Arsenic at the tellurium position (site 3 of 3) in a sheet of ScSb5Se6Te3 (1 in 9) was studied in PBEsol, where its calculated widest gap near the Fermi level equals 0.789 eV and its calculated gap between filled and empty levels equals 0.000 eV.
Within RS-DDH, Zn substituting for Cu (site 2 of 2) in Cu3VS2Te2 (Cmm2) (1 in 12) is found to have a calculated widest gap near the Fermi level of 0.446 eV, a calculated gap between filled and empty levels of 0.446 eV, a net spin moment of the cell of 1 μB and a largest spin moment on one atom of 0.722 μB.
Gallium at the beryllium position in BeCdSe2 (I-42d, #122) (1 in 8) was studied in LDA, where its calculated widest gap near the Fermi level equals 1.267 eV and its calculated gap between filled and empty levels equals 0.000 eV.
Ga4PAs3 (P-4m2, #115) was studied in HSE06, where its calculated widest gap near the Fermi level equals 1.614 eV and its calculated gap between filled and empty levels equals 1.614 eV. As measured, Ga4PAs3 (alloy, F-43m) has a band gap of 1.72 eV (film, photoluminescence).
Within LDA, a neutral vacancy on the cadmium sublattice (site 2 of 3) in CdS (R3m, #160) (24-atom cell) (remark: doubtful: the moment doesn't fit the electron count, so bands are partly filled on this k-mesh) is found to have a calculated widest gap near the Fermi level of 0.896 eV and a calculated gap between filled and empty levels of 0.000 eV. Measurements on undoped CdS (phase not stated) find a band gap of 2.47 eV (hexagonal, 6mm symmetry).
AgPb2ClBr4 (C2/m) was studied in DD-RSH-CAM, where its calculated widest gap near the Fermi level equals 3.733 eV and its calculated gap between filled and empty levels equals 3.733 eV.
A neutral vacancy on the zinc sublattice (next to 4 Se) in CdZn4SSe4 (I-4m2, #119) (30-atom cell) was studied in HSE06, where its calculated widest gap near the Fermi level equals 2.098 eV and its calculated gap between filled and empty levels equals 0.000 eV.
Cadmium at the indium position (next to 2 As and 2 P) in In3Ga2P4As (I-4m2, #119) (1 in 9) was studied in r2SCAN+rVV10, where its calculated widest gap near the Fermi level equals 0.963 eV and its calculated gap between filled and empty levels equals 0.000 eV.